In experiments on NbO2 (distorted rutile, body-centred tetragonal, I41/a), the band gap is 0.85 eV (film, optical absorption).
Task: estimate the r2SCAN result for NbO2 (I41/a).
Answer: calculated band gap 0.4 eV

Task: estimate the PBEsol result for vacancy-ordered double perovskite rubidium hexachlorostannate (#225) (+3% strain along [110], no Poisson relaxation).
Answer: static permittivity 9

Q: What does PBEsol give for Sn$_2$PbSi (#156)?
A: The energy of formation is 0.2 eV/atom.

Task: estimate the PBEsol result for SnSi2C3 (Imm2).
Answer: lattice constant a 3.220 Å, lattice constant b 9.702 Å, lattice constant c 4.587 Å, density 4.889 g/cm³ and mean distance to the nearest neighbour 1.923 Å

Task: estimate the PBEsol result for Mg$_4$WSiO$_8$ (#156).
Answer: density of states within about 0.4 eV of the Fermi level 0.427 states/eV per atom

Task: estimate the PBEsol result for NiAs-type PtSn (P63/mmc) (+2% uniaxial strain along [11-20], other dimensions held).
Answer: density of states at the Fermi level 0.376 states/eV per atom, mean Fermi velocity 9.631 10⁵ m/s, energy relative to the unstrained cell 4.603 meV/atom and uniaxial stress, positive in tension 3.451 GPa

Task: estimate the SevenNet-l3i5+D3(BJ) (machine-learned potential) result for Ga8Te3Se3S2 (Pm) (+2.25% shear strain between [100] and [010]).
Answer: energy relative to the unstrained cell 0.738 meV/atom and shear stress 0.409 GPa

Measurements on unstrained BAs (F-43m) find a density of 5.22 g/cm³.
Q: What does rev-vdW-DF2 give for BAs (P63/mmc) (-1.5% biaxial strain in the (0001) plane)?
A: The lattice constant a is 3.338 Å, the lattice constant c is 7.322 Å, the density is 4.029 g/cm³, the mean distance to the nearest neighbour is 1.927 Å, the shortest distance from B to its first shell of neighbours is 1.927 Å and the longest distance from B to its first shell of neighbours is 1.927 Å.

Task: estimate the PBE+D3(BJ) result for Cs$_2$SnPbCl$_3$Br$_3$ (#6) (at p = 1.5 GPa).
Answer: hole mass (harmonic mean over directions) 0.167 m_e

Task: estimate the optB86b-vdW result for Ge2SiN4 (Cc) (-4.5% biaxial strain in the (010) plane, other dimensions held).
Answer: mean electron mass 0.48 m_e

Task: estimate the LDA result for AlBP2 (R3m).
Answer: volume 16 Å³/atom

Task: estimate the PBEsol result for SiGe (Ama2) (+2% uniaxial strain along [010], other dimensions held).
Answer: mean distance to the nearest neighbour 2.397 Å, shortest distance from Si to its first shell of neighbours 2.382 Å and longest distance from Si to its first shell of neighbours 2.443 Å

Experimentally, MgO (Fm-3m) has a volume of 9.34 Å³/atom (diffraction).
Task: estimate the LDA result for magnesia (#216).
Answer: volume 12 Å³/atom

Task: estimate the PBE result for CoPtCu$_6$ (#187).
Answer: volume 12 Å³/atom

Q: What does MACE-MPA-0 (machine-learned potential) give for Cu$_2$SiO$_4$ (#141) (remark: doubtful: it relaxed to a cell whose proportions differ from the given one's by over 8%)?
A: The shear modulus (Hill average) is 38.44 GPa, the Young's modulus (Hill average) is 100.7 GPa, the elastic constant C11 is 283.2 GPa, the elastic constant C12 is 128.1 GPa, the elastic constant C13 is 70.64 GPa and the elastic constant C33 is 51.53 GPa.

Q: What does GW (G0W0@PBE) give for ScGa$_2$AlO$_6$ (#146)?
A: The calculated band gap is 5.5 eV.

Q: What does PBEsol give for Ga$_7$BP$_8$ (#6) (cell parameters taken from Ga$_7$BAs$_8$)?
A: The lowest optical phonon at the zone centre (negative if imaginary) is 85.70 cm⁻¹.

Task: estimate the PET-MAD-S 1.6 (machine-learned potential) result for Li2S3 (Cmc21).
Answer: shear modulus (Hill average) 15.38 GPa, Young's modulus (Hill average) 38.60 GPa, Poisson's ratio (Hill average) 0.255, longitudinal speed of sound in a polycrystal 4.923 km/s, transverse speed of sound in a polycrystal 2.823 km/s and elastic Debye temperature 350.3 K

Task: estimate the r²SCAN+rVV10 result for GaPbTe (#166) (ε$_{biax}$ = -1.5% in the (0001) plane).
Answer: calculated band gap 0.0 eV

Q: What does PBE give for B2 ruthenium aluminide (ε$_{biax}$ = +1.2% in the (001) plane) (remark: without LO-TO splitting)?
A: The top optical phonon is 304 cm-1.

Task: estimate the rigid-ion Morse (force field) result for Ti$_3$SiO$_8$ (#12) (ε$_{biax}$ = +2% in the (001) plane).
Answer: volume 10 Å³/atom

Q: What does PBE give for Fe2RhNi (P4/mmm)?
A: The volume is 13 Å³/atom.

Task: estimate the PBE result for BaPb$_2$Ti$_3$O$_9$ (#65) (remark: without LO-TO splitting).
Answer: top optical phonon 706 cm-1

Q: What does PBEsol give for CuCo$_2$InO$_4$ (#12)?
A: The energy of formation is -0.9 eV/atom.